Calculations on BiGaNi2Hf2 [I-42d, No. 122] with r2SCAN meta-GGA yield a mh* (harmonic average over directions) of 0.489 mₑ.

Calculations on the (11-20) surface of Sc4PtAu2Zn [R-3m] (9.4 Å film) with r²SCAN+SOC yield a work function φ of 3.7 eV.

Calculations on Sr-site Ba (BaSr) in In3Pd4CaSr2 [C222, No. 21] (site fraction 1/6) with TM yield a density of electronic states g(E) within roughly 0.4 eV on either side of the Fermi level of 0.565 states/eV per atom.

With PET-OMat-S (machine-learned potential), we obtain for a neutral As monovacancy (VAs) (next to 1 Ga and 3 In) in Ga3InN2As2 [P3m1, No. 156] (32-atom supercell, elemental reference states) a formation enthalpy of -0.9 eV.

Calculations on the (100) surface of BaNiO2 [Cmcm] (11.3 Å film) with GAM yield an ionization potential of 2.8 eV.

Calculations on the (11-20) surface of Ta2MoCrN4 [P-6m2] (5.7 Å film) with HSE12s yield a total magnetic moment per atom of 0.5 Bohr magnetons per atom.

With PBEsol+DMFT, we obtain for In substituting for Pt in L12 TiPt3 [Pm-3m] (16.7% In) a highest long-lived on-site d-electron moment in the paramagnetic (PM) phase of 0.351 μ_B and a max. d-shell μ_inst of 1.609 μ_B.

Calculations on Pb2CGe [R3m, No. 160] with r2SCAN meta-GGA yield a density of electronic states g(E) within roughly 0.2 eV on either side of the Fermi level of 0.240 states/eV per atom and a mean Fermi speed of 5.803 10⁵ m/s.

Calculations on InZr5 [Cmmm, No. 65] with HSE12s yield a computed Eg of 0.0 eV.

With r²SCAN+rVV10, we obtain for a neutral Te monovacancy (VTe) (next to 3 W) in W3TaSe5Te3 [Pm, No. 6] (24-atom supercell, elemental reference states) a formation enthalpy of 3.1 eV.

With MACE-MPA-0 (machine-learned potential), we obtain for Hf-site Zr (ZrHf) in HfY2N3 [P-3m1, No. 164] (site fraction 1/4) a substitution energy of 0.2 eV.

With r2SCAN meta-GGA, we obtain for Cu-site Co (CoCu) in BiCuSr [P6_3/mmc, No. 194] (site fraction 1/8) (remark: doubtful: the run may have ended in a false, metastable or unconverged electronic or spin state) a unit-cell edge length a of 4.633 Å, a unit-cell edge length c of 8.921 Å, an avg. dopant–NN distance (3 neighbors) of 2.654 Å and a change in cell volume per atom of -0.290 %.

Calculations on RuYSi [P4/nmm, No. 129] with r²SCAN+rVV10 yield a density of electronic states g(E) within roughly 0.4 eV on either side of the Fermi level of 0.591 states/eV per atom.

With PET-OMat-S+D3(BJ) (machine-learned potential), we obtain for P2Se3 [P2_1/c, No. 14] (remark: doubtful: it relaxed to a cell whose proportions differ from the given one's by over 8%) a B0 of 18 GPa.

Calculations on a neutral K monovacancy (VK) in HgNaKTe2 [I-4m2, No. 119] (supercell size: 25 atoms) with HSE06 hybrid DFT yield a computed largest energy gap near the Fermi level of 0.926 eV and a computed energy gap between occupied and unoccupied states of 0.000 eV.

With DFT (PBEsol), we obtain for a neutral Cu monovacancy (VCu) in Al10Cu2Pt3 [C2/m, No. 12] (45-atom supercell, elemental reference states) (remark: doubtful) a formation enthalpy of 1.5 eV.

With r2SCAN meta-GGA, we obtain for a neutral K vacancy in KH [Fm-3m] (32-atom cell, K-rich) a formation enthalpy of 3.5 eV.

With TM, we obtain for K-site Ba (Ba_{K}) in perovskite VKF3 [Pm-3m, No. 221] (site fraction 1/8) (remark: not the ground state; doubtful: the moment doesn't fit the electron count, so bands are partly filled on this k-mesh) a total spin moment ms of the cell of 24.48 μ_B and a highest spin magnetic moment among all atomic sites of 2.678 μ_B.

Calculations on MoWTi2Te8 [Pmm2, No. 25] with optB88-vdW yield a density of electronic states g(E) within roughly 0.4 eV on either side of the Fermi level of 0.702 states/eV per atom.

Calculations on Ga-site Re (ReGa) in α-GaCuO2 (dopant: Re, 25%) with TM (remark: doubtful: the moment doesn't fit the electron count, so bands are partly filled on this k-mesh) yield a total spin moment ms of the cell of 2.139 μ_B and a highest spin magnetic moment among all atomic sites of 1.818 μ_B.

Calculations on a 2D sheet of AlGaSe3 [Cmc2_1, No. 36] (2 ML) with HSE06+D3 yield an ionization potential of 6.7 eV.

Calculations on the (101) facet of AgLuTe2 [P-42_1m, No. 113] (film 7.7 angstroms in thickness) with AM05 yield a computed Eg (direct) of 1.474 eV.

Experimentally, GeS (Pnma) has an electron affinity of 4.11 eV (photoemission ionisation energy minus band gap). Calculations on the (11-20) facet of GeS [R3m, No. 160] (film 9.4 angstroms in thickness) with DFT-LDA yield an electron affinity χ of 4.1 eV.

Calculations on GaGeSe [R-3m, No. 166] with rVV10 yield an atomic volume of 25 Å^3/atom.